First-principles data

compound; symmetry; system; functional; result; observed
BrI6Rb; R-3m, #166; on the lattice of KBrI6; DD-RSH-CAM; calculated smallest direct gap 2.553 eV; -
F8Ga2Pd; C2/m, #12; at 1 GPa; SCAN0; calculated smallest direct gap 4.015 eV; -
Ag2AlGaSTe3; P1, #1; -; HSE06; "calculated smallest direct gap 1.749 eV; hole mass (harmonic mean over directions) 0.301 m_e"; -
HfI2O; R3m, #160; at 0.5 GPa; HSE03; calculated smallest direct gap 1.608 eV; -
Sn3HfS3Se5; P3m1; +2% biaxial strain in the (0001) plane; r2SCAN+rVV10; calculated smallest direct gap 1.410 eV; -
CKNO; R3m, #160; -; WC; calculated smallest direct gap 4.875 eV; -
Cs2UO2Cl4; C2/m; -; PBEsol+U+SOC; calculated smallest direct gap 2.833 eV; -
Au3Cu3P2S8; P1; on the lattice of Ag3Cu3P2S8; PBEsol; calculated smallest direct gap 1.140 eV; -
MgO4Zn3; Cm, #8; -; r²SCAN; calculated smallest direct gap 1.809 eV; MgO4Zn3 (alloy, P63mc): band gap = 3.83 eV (film, optical absorption)
MgZn4SSe4; R3m; -0.75% biaxial strain in the (10-10) plane; vdW-DF2; calculated smallest direct gap 1.305 eV; -
AuOSY; Cmme, #67; -; GW (G₀W₀@r2SCAN); calculated smallest direct gap 0.902 eV; -
LiLa2NbO6; R3; -; PBE0; calculated smallest direct gap 6.125 eV; -